We ran PBE+D3(BJ) on titanium disulfide in P3̄m1, no. 164 and found that its crystallographic density Dx is 3.446 g/cm^3, its avg. NN distance rNN is 2.409 Å, its a-axis lattice constant is 3.359 Å, its c is 5.522 Å and its average distance from the Ti site to its 6 nearest neighbors is 2.409 Å. As measured, it has a density of 3.22 g/cm³ (hexagonal) and a = 3.412, c = 5.695 Å.
We ran PBEsol on AlTi₃N in Pm3̄m, no. 221 (+1% [110] uniaxial strain) and found that its crystallographic density Dx is 4.484 g/cm^3, its avg. NN distance rNN is 2.210 Å, its minimum first-shell distance around Al is 2.882 Å, its d_max from Al to its first coordination shell is 2.918 Å and its mean transverse normal strain is -0.381 %.
We ran PBE on SnPt₄Mg in F4̄3m, no. 216 and found that its crystallographic density Dx is 14.07 g/cm^3, its avg. NN distance rNN is 2.833 Å, its a-axis lattice constant is 7.583 Å and its average distance from the Pt site to its 6 nearest neighbors is 2.681 Å.
We ran PBE+D3(BJ) on AlB₃P₄ in Imm2, no. 44 and found that its crystallographic density Dx is 2.268 g/cm^3, its avg. NN distance rNN is 1.910 Å, its a-axis lattice constant is 3.336 Å, its b lattice parameter is 13.46 Å, its c is 5.977 Å and its mean first-shell distance ⟨R⟩ for the P site is 1.911 Å.
We ran r²SCAN on CdTaScAs in Pmmn, no. 59 and found that its crystallographic density Dx is 8.311 g/cm^3, its avg. NN distance rNN is 2.618 Å, its a-axis lattice constant is 3.498 Å, its b lattice parameter is 5.484 Å, its c is 8.607 Å and its average distance from the Cd site to its 6 nearest neighbors is 2.928 Å.
We ran PBEsol on molybdenum mononitride in P6₃/mmc, no. 194 and found that its crystallographic density Dx is 9.327 g/cm^3, its avg. NN distance rNN is 2.145 Å, its a-axis lattice constant is 2.830 Å, its c is 11.29 Å and its shortest distance between molybdenum and a neighbouring atom is 2.130 Å. When MoN (hexagonal) is measured, the density is 9.2 g/cm³ (298 K).
We ran PBEsol on SnK₄Te₄ in P4̄3m, no. 215 and found that its crystallographic density Dx is 3.589 g/cm^3, its avg. NN distance rNN is 3.055 Å, its a-axis lattice constant is 7.137 Å and its mean first-shell distance ⟨R⟩ for the Te site is 2.758 Å.
We ran PBEsol on GaScN2 in R-3m and found that its crystallographic density Dx is 5.769 g/cm^3 and its avg. NN distance rNN is 2.162 Å.
We ran PBE+D3(BJ) on Sn₅ZnO₆ in P4mm, no. 99 and found that its crystallographic density Dx is 6.041 g/cm^3, its avg. NN distance rNN is 2.185 Å, its a-axis lattice constant is 3.863 Å, its c is 13.91 Å and its average distance from the Zn site to its 4 nearest neighbors is 2.004 Å.
We ran PBE on Hf3Ti5N8 in P-4m2 and found that its crystallographic density Dx is 8.772 g/cm^3, its avg. NN distance rNN is 2.154 Å, its a-axis lattice constant is 4.383 Å and its c is 8.740 Å.
When InAgBr₂I₂ in P2/m, no. 10 is calculated with PBE+D3(BJ), the crystallographic density Dx is 5.480 g/cm^3, the avg. NN distance rNN is 2.801 Å, the a-axis lattice constant is 6.553 Å, the b lattice parameter is 4.194 Å, the c is 7.049 Å and the lattice angle β of the conventional cell is 95.52 °.
When Cd₃SSeTe in Cm, no. 8 is calculated with PBE, the crystallographic density Dx is 5.218 g/cm^3, the avg. NN distance rNN is 2.644 Å, the a-axis lattice constant is 14.67 Å, the b lattice parameter is 4.423 Å, the c is 6.239 Å and the lattice angle β of the conventional cell is 115.1 °.
When FeTiO₃ in Cmcm, no. 63 is calculated with PBEsol, the crystallographic density Dx is 5.302 g/cm^3, the avg. NN distance rNN is 1.992 Å, the a-axis lattice constant is 2.852 Å, the b lattice parameter is 9.318 Å, the c is 7.151 Å and the shortest distance between iron and a neighbouring atom is 2.080 Å. Experiment gives FeTiO3 (ilmenite, R-3) a density of 4.7 g/cm³ (specific gravity).
We ran PBE+D3(BJ) on ZnSn₃O₄ in Fmm2, no. 42 and found that its crystallographic density Dx is 5.894 g/cm^3, its avg. NN distance rNN is 2.081 Å, its a-axis lattice constant is 7.364 Å, its b lattice parameter is 8.024 Å and its c is 9.260 Å.
When ordered SnS₀.₅Se₀.₅ in P2₁/m, no. 11 is calculated with rev-vdW-DF2, the crystallographic density Dx is 5.576 g/cm^3, the avg. NN distance rNN is 2.700 Å, the a-axis lattice constant is 4.411 Å, the b lattice parameter is 4.111 Å, the c is 11.45 Å and the lattice angle β of the conventional cell is 90.02 °.
When NbSnSr₂O₆ in P4/mmm, no. 123 is calculated with PBEsol, the crystallographic density Dx is 5.991 g/cm^3, the avg. NN distance rNN is 2.186 Å, the a-axis lattice constant is 4.052 Å, the c is 8.150 Å and the average distance from the Sn site to its 6 nearest neighbors is 2.043 Å.
When Ga₂In₄Sb₃As₃ in Cm, no. 8 is calculated with PBEsol, the crystallographic density Dx is 5.600 g/cm^3, the avg. NN distance rNN is 2.625 Å, the a-axis lattice constant is 19.02 Å, the b lattice parameter is 4.374 Å, the c is 8.708 Å and the lattice angle β of the conventional cell is 103.2 °.
When antimony triiodide in P6₃, no. 173 is calculated with r2SCAN+D3(BJ), the crystallographic density Dx is 4.791 g/cm^3, the avg. NN distance rNN is 2.802 Å, the a-axis lattice constant is 7.487 Å, the c is 7.175 Å and the average distance from the Sb site to its 3 nearest neighbors is 2.802 Å. When SbI3 (R-3) is measured, the density is 4.85 g/cm³.
When 1T-chromium diselenide is calculated with rVV10, the crystallographic density Dx is 5.570 g/cm^3, the avg. NN distance rNN is 2.514 Å, the a-axis lattice constant is 3.555 Å, the c is 5.718 Å and the average distance from the Se site to its 3 nearest neighbors is 2.514 Å. When it is measured, a = 3.399, c = 5.915 Å (octahedral coordination).
When Sn₂CSi in P4̄m2, no. 115 is calculated with r²SCAN, the crystallographic density Dx is 5.401 g/cm^3, the avg. NN distance rNN is 2.348 Å, the a-axis lattice constant is 3.904 Å, the c is 5.597 Å and the average distance from the C site to its 4 nearest neighbors is 2.288 Å.
We ran PBE on CoAgK₂F₆ in Fm3̄m, no. 225 and found that its crystallographic density Dx is 3.798 g/cm^3, its avg. NN distance rNN is 2.208 Å, its a-axis lattice constant is 8.563 Å and its average distance from the Co site to its 6 nearest neighbors is 1.956 Å.
We ran PBE on PbSi₇C₈ in P3m1, no. 156 and found that its crystallographic density Dx is 4.554 g/cm^3, its avg. NN distance rNN is 1.907 Å, its a-axis lattice constant is 3.170 Å, its c is 20.94 Å and its average distance from the Pb site to its 4 nearest neighbors is 2.177 Å.
When cubic perovskite strontium stannate is calculated with PBE, the crystallographic density Dx is 6.098 g/cm^3, the avg. NN distance rNN is 2.223 Å, the a-axis lattice constant is 4.107 Å and the average distance from the Sn site to its 6 nearest neighbors is 2.053 Å. Experiment gives SrSnO3 (perovskite, Pnma) a density of 6.434 g/cm³ (from unit-cell volume).
When vanadium nitride in P6₃/mmc, no. 194 is calculated with PBE, the crystallographic density Dx is 6.203 g/cm^3, the avg. NN distance rNN is 2.069 Å, the a-axis lattice constant is 2.752 Å, the c is 5.301 Å and the shortest distance between vanadium and a neighbouring atom is 2.069 Å. Measurements on VN (rocksalt, Fm-3m) find a density of 6.04 g/cm³ (X-ray density).
When ordered Mg₀.₅Zn₀.₅ in Pm3̄m, no. 221 is calculated with PBE, the crystallographic density Dx is 4.141 g/cm^3, the avg. NN distance rNN is 2.859 Å, the a-axis lattice constant is 3.301 Å and the shortest distance between zinc and a neighbouring atom is 2.859 Å.
When perovskite lanthanum yttrium oxide is calculated with PBE, the crystallographic density Dx is 5.922 g/cm^3, the avg. NN distance rNN is 2.286 Å, the a-axis lattice constant is 6.105 Å, the b lattice parameter is 8.586 Å, the c is 5.901 Å and the average distance from the Y site to its 6 nearest neighbors is 2.277 Å. Experimentally, it has a = 5.89, b = 6.086, c = 8.511 Å (orthorhombic perovskite, Pbnm setting, on the paper's own axes).
We ran PBE on IrFe₂CrTi₄ in R3m, no. 160 and found that its crystallographic density Dx is 8.307 g/cm^3, its avg. NN distance rNN is 2.545 Å, its a-axis lattice constant is 4.265 Å, its c is 20.83 Å and its average distance from the Ir site to its 14 nearest neighbors is 2.803 Å.
When LaScAl2O6 in R3 is calculated with PBEsol, the crystallographic density Dx is 5.348 g/cm^3, the avg. NN distance rNN is 1.959 Å, the a-axis lattice constant is 5.232 Å, the c is 13.12 Å and the average distance from the La site to its 6 nearest neighbors is 2.492 Å.
When ordered AlP₀.₂As₀.₄Sb₀.₄ in Cm, no. 8 is calculated with PBE, the crystallographic density Dx is 3.653 g/cm^3, the avg. NN distance rNN is 2.494 Å, the a-axis lattice constant is 21.61 Å, the b lattice parameter is 4.160 Å, the c is 5.877 Å and the lattice angle β of the conventional cell is 105.8 °.
We ran PBEsol on tungsten disilicide in Fm3̄m, no. 225 and found that its crystallographic density Dx is 8.012 g/cm^3, its avg. NN distance rNN is 2.528 Å, its a-axis lattice constant is 5.838 Å and its shortest distance between tungsten and a neighbouring atom is 2.528 Å. Measurements on WSi2 (tetragonal, I4/mmm) find a density of 9.87 g/cm³ (theoretical density).
We ran PBEsol on ordered In₀.₅Ga₀.₅AlSe₃ in P3̄m1, no. 164 and found that its crystallographic density Dx is 5.037 g/cm^3, its avg. NN distance rNN is 2.523 Å, its a-axis lattice constant is 3.845 Å, its c is 18.34 Å and its mean first-shell distance ⟨R⟩ for the Se site is 2.537 Å.
We ran r²SCAN on Cu3SbS4 in I-43m and found that its crystallographic density Dx is 5.095 g/cm^3, its avg. NN distance rNN is 2.477 Å, its a-axis lattice constant is 6.598 Å and its average distance from the Cu site to its 4 nearest neighbors is 2.726 Å. Experiment gives Cu3SbS4 (famatinite, I-42m) a density of 4.52 g/cm³.